DFT results

layered alpha-LiAlO<sub>2</sub>, (11-20)-plane biaxial strain: +0.5% | LDA (remark: without LO-TO splitting) | highest zone-center phonon frequency: 724 cm-1
CuPt-ordered In2PAs (space group R3m) | PET-OMat-S (machine-learned potential) (remark: without LO-TO splitting) | highest zone-center phonon frequency: 288 cm-1
GeMoCSn (space group Pmm2) | PET-OMat-S (machine-learned potential) (remark: without LO-TO splitting) | highest zone-center phonon frequency: 586 cm-1
Hf2 O8 Ti1 V1 (space group Pmm2) | SevenNet-l3i5 (machine-learned potential) (remark: without LO-TO splitting) | highest zone-center phonon frequency: 719 cm-1
In2SeS (space group P3m1) | PET-OMAD-S+D3(BJ) (machine-learned potential) (remark: without LO-TO splitting) | highest zone-center phonon frequency: 284 cm-1
Cd4 Se3 Te1 (space group P3m1), [0001] axis strained by +3%, remaining dimensions unchanged | bond-order (force field) (remark: without LO-TO splitting) | highest zone-center phonon frequency: 211 cm-1
Ga-I, uniaxial strain ∥ [010]: -2.4% | MACE-MPA-0 (machine-learned potential) (remark: without LO-TO splitting) | highest zone-center phonon frequency: 199 cm-1; vs measured: unstrained Ga (Cmce): highest zone-centre phonon = 246 cm⁻¹ (Raman scattering)
As2 Ru2 Sr1 (space group I4/mmm), [100] axis strained by -3%, remaining dimensions unchanged | PBEsol (remark: without LO-TO splitting) | highest zone-center phonon frequency: 296 cm-1
Mo1 Ta1 (space group Cmmm) | PBE (remark: without LO-TO splitting) | highest zone-center phonon frequency: 214 cm-1
Bi1 Ca1 Mg2 P1 (space group P3m1), (11-20)-plane biaxial strain: +3.6% | PBEsol (remark: without LO-TO splitting) | highest zone-center phonon frequency: 275 cm-1
C5 Si3 Ta2 (space group P3m1) | MACE-MPA-0 (machine-learned potential) (remark: without LO-TO splitting) | highest zone-center phonon frequency: 782 cm-1
P2FeGaO6 (space group R3m) | MACE-MPA-0 (machine-learned potential) (remark: without LO-TO splitting) | highest zone-center phonon frequency: 791 cm-1
As1 Ga3 N1 P1 (space group Cm) | MACE-MPA-0 (machine-learned potential) (remark: without LO-TO splitting) | highest zone-center phonon frequency: 428 cm-1
Hf4 S1 Se7 (space group Cm) | MACE-MPA-0+D3(BJ) (machine-learned potential) (remark: without LO-TO splitting) | highest zone-center phonon frequency: 290 cm-1
B4 N3 P1 (space group P3m1) | PBEsol (remark: without LO-TO splitting) | highest zone-center phonon frequency: 1120 cm-1
Cd2 Hg1 S2 Se1 (space group P3m1), (0001)-plane biaxial strain: -0.8% | r2SCAN (remark: without LO-TO splitting) | highest zone-center phonon frequency: 286 cm-1
tetragonal perovskite PbTiO<sub>3</sub> | PET-OMat-S+D3(BJ) (machine-learned potential) (remark: without LO-TO splitting) | highest zone-center phonon frequency: 667 cm-1; vs measured: highest zone-centre phonon = 626.8 cm⁻¹ (tetragonal perovskite, ceramic, 300 K, unpolarised Raman)
Al1 Ba1 La1 O4 (space group I4mm), lattice fixed to that of SrLaAlO<sub>4</sub> | r2SCAN (remark: without LO-TO splitting) | highest zone-center phonon frequency: 669 cm-1
Ba1 Ca1 O6 Zr2 (space group Amm2) | PBEsol (remark: without LO-TO splitting) | highest zone-center phonon frequency: 767 cm-1
4H-ZnSe (space group P63mc), +2.4% biaxial strain in the (0001) plane | PBEsol (remark: without LO-TO splitting) | highest zone-center phonon frequency: 230 cm-1; vs measured: unstrained ZnSe (zinc blende, F-43m): highest zone-centre phonon = 205 cm⁻¹ (powder, 300 K, Raman scattering)
La1 Na1 Te2 (space group R-3m) | MACE-MPA-0+D3(BJ) (machine-learned potential) (remark: without LO-TO splitting) | highest zone-center phonon frequency: 163 cm-1
Sn2GeSiO6 (space group R3) | MACE-MPA-0 (machine-learned potential) (remark: without LO-TO splitting) | highest zone-center phonon frequency: 688 cm-1
Ge2 Pt6 Si1 (space group P-62m) | SevenNet-0 (machine-learned potential) (remark: without LO-TO splitting) | highest zone-center phonon frequency: 332 cm-1
Mg4As2O9 (space group P-3c1) | PET-MAD-S 1.6 (machine-learned potential) (remark: without LO-TO splitting) | highest zone-center phonon frequency: 788 cm-1